DFT results

r2SCAN+rVV10 gives Pb2SnTiO6 (space group P4mm) a CBM effective mass of 0.49 m_e. DFT-r2SCAN predicts that CdHgS2 (space group Cm) (under uniaxial strain of -0.5% in the [100] direction) has a CBM effective mass of 0.08 m_e. DFT-PBE gives Sr2BiAsO6 (space group I4/m) ((001)-plane biaxial strain: -4.5%, cell clamped out of plane) a CBM effective mass of 0.51 m_e. mBJ gives GeSiO4 (space group Cmmm) ((001)-plane biaxial strain: +2%, cell clamped out of plane) a CBM effective mass of 0.38 m_e. mBJ predicts that ScAlO3 (space group R3c) (remark: doubtful) has a CBM effective mass of 3.19 m_e. LAK predicts that SrBi2TiO6 (space group R32) has a CBM effective mass of 0.98 m_e. DFT-PBEsol gives Hf3GeO8 (space group Cmmm) (remark: doubtful) a CBM effective mass of 0.75 m_e. GLLB-SC predicts that ferroelectric LiTaO3 (space group R3c) (remark: doubtful) has a CBM effective mass of 1.27 m_e. DFT-PBEsol gives InAl3N4 (space group P3m1) (under 2 GPa) a CBM effective mass of 0.26 m_e. GFN1-xTB (tight binding) gives W2Mo2S7Se (space group Pm) (-1% uniaxial strain along [010]) a CBM effective mass of 0.82 m_e. DFT-PBEsol predicts that CuGaSiO4 (space group C2/m) (remark: doubtful: the gap is so narrow that the bands may be inverted) has a CBM effective mass of 3.19 m_e. DFT-PBEsol gives Ge3Si3N8 (space group Pm) (-2.25% strain along the [010] axis, no transverse cell relaxation) a CBM effective mass of 0.40 m_e. DFT (LDA) gives YScO3 (space group P3m1) a CBM effective mass of 0.96 m_e. DFT-PBE predicts that Zn3S2Se (space group P3m1) has a CBM effective mass of 0.14 m_e. MS2 predicts that In2GaAlO6 (space group R3) has a CBM effective mass of 0.23 m_e. DFT-PBEsol gives zinc-blende InP (space group F-43m) (under uniaxial strain of -2% in the [111] direction) a CBM effective mass of 0.05 m_e. In the lab, unstrained InP (F-43m) shows an electron mass of 0.077 m_e (conductivity). RPBE predicts that a nanosheet of W2Se3Te has a CBM effective mass of 0.43 m_e. revTPSS gives defect chalcopyrite CdGa2Se4 ((001) plane strained biaxially by -1%) a CBM effective mass of 0.15 m_e. Experimentally, unstrained CdGa2Se4 (I-4) has an electron mass of 0.14 m_e (single crystal, 13 K, analysis of measured exciton spectra). PBE+D3(BJ) gives ScNbP2I2 (space group Pm) a CBM effective mass of 1.51 m_e. DFT-r2SCAN gives GeSn3O4 (space group P4mm) a CBM effective mass of 0.30 m_e. TPSS predicts that ZrSiC2 (space group P63mc) has a CBM effective mass of 0.45 m_e. GLLB-SC predicts that CdZn3S2Se2 (space group P3m1) ((0001) plane strained biaxially by -3.6%) has a CBM effective mass of 0.14 m_e. DFT (LDA) gives InGa2AlP4 (space group Cm) (remark: doubtful) a CBM effective mass of 0.11 m_e. DFT-PBEsol gives AgSbS2 (space group R3m) a CBM effective mass of 0.16 m_e.